Simulation summary

- ZrWO₅ (space group Pmm2), external pressure of 5 GPa: HSE06@PBE calculated band gap 2.62 eV
- YTe (space group P-6m2), (0001) biaxial strain, ε = +2.25%: MACE-MPA-0 (machine-learned potential) mean atomic volume 30.3 Å3/atom; vs measured: unstrained YTe (Fm-3m): volume = 28.30 Å³/atom (diffraction)